First-principles data

CrSiP$_2$ON$_5$ in #8 | r2SCAN | G 189 GPa | modulus of elasticity 456 GPa
CdMg in #187, no spin | r2SCAN | G 20.5 GPa | modulus of elasticity 53.9 GPa
Ga2AlO4 in C2/m | r2SCAN | G 59 GPa | modulus of elasticity 149 GPa
Sb2Te3 in Pnma | r2SCAN+rVV10 | G 8.7 GPa | modulus of elasticity 23.3 GPa [measured: Sb2Te3 (R-3m): shear modulus 18 GPa (polycrystal, 300 K, resonant ultrasound), Young's modulus 45 GPa (polycrystal, 300 K, resonant ultrasound)]
Sn$_3$In$_8$Zn$_3$N$_{14}$ in #4 | r2SCAN+rVV10 | G 60 GPa | modulus of elasticity 159 GPa
rock-salt SnAs in Fm-3m | r2SCAN | G 43 GPa | modulus of elasticity 107 GPa
Nb$_2$NaRbSe$_4$ in #194 | r2SCAN+rVV10 | G 43 GPa | modulus of elasticity 106 GPa
Bi2In2Ga3SnO11 in P3m1 | r2SCAN | G 47 GPa | modulus of elasticity 127 GPa
CuSi2P3 in Cc | r2SCAN | G 66 GPa | modulus of elasticity 164 GPa
Mg2HgZnSb4 in Pc | r2SCAN | G 21 GPa | modulus of elasticity 53 GPa
Al$_{15}$Co$_{17}$ in #225 | r2SCAN | G 127 GPa | modulus of elasticity 310 GPa
SnSb in #194 | r2SCAN+rVV10 | G 15 GPa | modulus of elasticity 37 GPa
V3O7 in I4/mmm | r2SCAN | G 69 GPa | modulus of elasticity 182 GPa
CoHfTe in F-43m | r2SCAN | G 35 GPa | modulus of elasticity 97 GPa
GaBeAsTe in #31 | r2SCAN+rVV10 | G 45 GPa | modulus of elasticity 110 GPa
GaGeTe in R-3m | r2SCAN+rVV10 | G 23 GPa | modulus of elasticity 56 GPa
V$_3$B$_4$ in #115 | r2SCAN | G 259 GPa | modulus of elasticity 601 GPa
Y2AlTeSeBr3Cl2 in C2 | r2SCAN | G 5 GPa | modulus of elasticity 14 GPa
Nb$_4$BaK$_3$O$_{12}$ in #229 | r2SCAN | G 121 GPa | modulus of elasticity 300 GPa
Co3O4 in Fd-3m | r2SCAN+U | G 89 GPa | modulus of elasticity 235 GPa [measured: shear modulus 83.7 GPa (polycrystal, 295 K, resonant ultrasound spectroscopy), Young's modulus 219 GPa (polycrystal, 295 K, resonant ultrasound spectroscopy)]
Be$_3$Ti$_2$Ge in #194 | r2SCAN | G 94 GPa | modulus of elasticity 229 GPa
WTaC$_2$ in #123 | r2SCAN | G 214 GPa | modulus of elasticity 536 GPa
LiSrO in P4/nmm | PBEsol | G 27 GPa | modulus of elasticity 68 GPa
Mg$_2$SbN in #194 | r2SCAN | G 39 GPa | modulus of elasticity 101 GPa
PtSnSe in Pca21 | r2SCAN+rVV10 | G 64 GPa | modulus of elasticity 163 GPa
In$_2$IrLi in #225 | r2SCAN+rVV10 | G 45 GPa | modulus of elasticity 120 GPa
ZrHf$_2$N$_4$ in #63 | r2SCAN | G 139 GPa | modulus of elasticity 351 GPa
VCr2Ge in Fm-3m | r2SCAN | G 113 GPa | modulus of elasticity 276 GPa
BeTc in #51 | PBEsol | G 83 GPa | modulus of elasticity 219 GPa
Ag$_3$Pd$_4$H$_3$ in #166 | r2SCAN+rVV10 | G 37 GPa | modulus of elasticity 101 GPa
NbMnB4 in P6/mmm | r2SCAN | G 177 GPa | modulus of elasticity 418 GPa
Sn$_3$Ba$_4$SbO$_{12}$ in #229 | PBEsol | G 89 GPa | modulus of elasticity 222 GPa